First-principles data

Ag2CdSnSeS3 (Pm, #6); PET-OMAD-S (machine-learned potential); VRH shear modulus G 10.37 GPa; polycrystalline Young's modulus (Hill) 29.18 GPa; Γ-point frequency of the computational cell's topmost phonon branch 331.8 1/cm; enthalpy of mixing ΔH_mix from the Pm end members Ag2CdSnS4 and Ag2CdSnSe4 9.504 meV per atom; Voigt-Reuss-Hill Poisson ratio ν_VRH 0.406; longitudinal wave velocity of the polycrystalline aggregate 3.551 km s⁻¹
half-Heusler ZrPtPb; mTASK; calculated minimum direct energy gap 1.591 eV
HfTiN2O (I4mm), -1.6% biaxial strain in the (110) plane; PET-OMAD-S (machine-learned potential); strain energy Es 8.923 meV per atom; ⟨σ∥⟩ (tension positive) -5.908 GPa
Ti2CN (Pmma, #51); HSE (remark: doubtful: it includes the strain energy of another functional's geometry); enthalpy of formation -1.25 eV atom⁻¹
ZnGaAsS (R3m, #160); DFT-LDA; cell volume per atom 20.5 Å3/atom
ZrAuCu4 (F-43m); OFR2; enthalpy of formation -0.29 eV atom⁻¹
HfTa2VC2 (Pm, #6); PET-OMAD-S (machine-learned potential) (remark: without LO-TO splitting); highest-frequency Γ mode without LO–TO splitting 675 1/cm
AgHg2InSe4 (I-42m, #121); PET-MAD-S 1.6 (machine-learned potential); VRH shear modulus G 10.58 GPa; polycrystalline Young's modulus (Hill) 29.52 GPa; single-crystal elastic constant C11 54.48 GPa; single-crystal elastic constant C12 44.81 GPa; single-crystal elastic constant C13 42.97 GPa; single-crystal elastic constant C33 54.36 GPa
moissanite-6H (silicon carbide), +0.8% (0001) biaxial strain; DD-PBE0; calculated energy band gap 2.90 eV [experiment: unstrained SiC (6H, P63mc): band gap 2.9 eV (298 K)]
vanadium phosphide (I41md, #109); BEEF-vdW (remark: without LO-TO splitting); highest-frequency Γ mode without LO–TO splitting 399 1/cm
CuPt2Si (C2/m, #12); DFT-LDA; density of states N(E) averaged over approximately EF ± 0.2 eV 0.269 states/eV per atom
NaIH6 (R-3m, #166); r²SCAN-L; hole effective mass mh* harmonically averaged over directions 0.555 mₑ
Nb3VO10 (Pm, #6); GGA-PBEsol; hole effective mass mh* harmonically averaged over directions 2.090 mₑ
Er2SbO2 (I4/mmm, #139), keeping the La2SbO2 lattice; GGA-PBEsol; net magnetization 1.13 Bohr magnetons per atom
dehydroxylated pyrophyllite (Al2Si4O11) (P-1, #2), under uniaxial strain of -1.5% in the [010] direction; r²SCAN+D3(BJ); maximum distance from Si to its first-shell neighbors 1.636 angstrom; average transverse strain 0.343 %
BiO2 (C2/c), -1.6% uniaxial strain along [100]; HSE; cell volume per atom 14.4 Å3/atom [experiment: unstrained BiO2 (C2/c): volume 13.98 Å³/atom (diffraction)]
CrCo2Al (Fm-3m), +2% biaxial strain in the (001) plane; PET-OMat-S (machine-learned potential); cell volume per atom 11.8 Å3/atom
NbZnIn2 (P4/mmm, #123); r²SCAN+SOC; cell volume per atom 18.8 Å3/atom
wurtzite BP (P63mc), -1.6% uniaxial strain along [11-20]; r²SCAN; lowest q = 0 optical phonon frequency ν_opt (minus sign if imaginary) 224.9 1/cm
ordered SrS0.75Se0.25 (Pm-3m, #221); WC; me* 0.40 mₑ
NbTiB4 (P6/mmm); mBEEF; density of states N(E) averaged over approximately EF ± 0.2 eV 0.238 states/eV per atom
Ti3Sn (Pm-3m, #221), under uniaxial strain of +0.5% in the [111] direction; HSEsol; density of states N(E) averaged over approximately EF ± 0.2 eV 0.822 states/eV per atom; strain energy Es 0.357 meV per atom; uniaxial stress (tension positive) 1.267 GPa
RhAl3S6 (R-3, #148); PBEsol+DMFT; maximum long-time d-shell magnetic moment in the paramagnetic phase 0.006 Bohr magnetons; largest equal-time local magnetic moment of any d shell 1.154 Bohr magnetons
Si7C (P-4m2, #115); GGA-PBEsol; cell volume per atom 17.3 Å3/atom
low-cristobalite gallium phosphate; r²SCAN+D3(BJ)-ATM; ⟨ε∞⟩ 2.501; static refractive index n(0) averaged over directions 1.581 [experiment: GaPO4 (P3121): electronic permittivity 2.57 (optical); GaPO4 (quartz type, P3121): refractive index 1.603 (at 589 nm)]
MoPd3 (Pmmn, #59); EAM (force field); lowest q = 0 optical phonon frequency ν_opt (minus sign if imaginary) 67.35 1/cm
WPt2Cu (Pmmm, #47), keeping the WRh2Cu lattice; r²SCAN+D3(BJ)-ATM; density of states N(E) averaged over approximately EF ± 0.2 eV 0.712 states/eV per atom; mean carrier speed at the Fermi energy 4.116 10⁵ m/s
chalcopyrite BeGeAs2; PET-OMAD-S (machine-learned potential); cell volume per atom 19.6 Å3/atom
HfZr2O6 (P-31m, #162); HSE; calculated energy band gap 4.95 eV
Ga2AlP2Sb (I-4m2), at 4.5 GPa; HSE; calculated energy band gap 1.38 eV
Ti2VSi3 (Amm2, #38); PET-OMat-S (machine-learned potential); K0 145 GPa
zinc aluminate spinel (Fd-3m, #227); PET-OMAD-S (machine-learned potential); cell volume per atom 9.5 Å3/atom [experiment: volume 9.44 Å³/atom (diffraction)]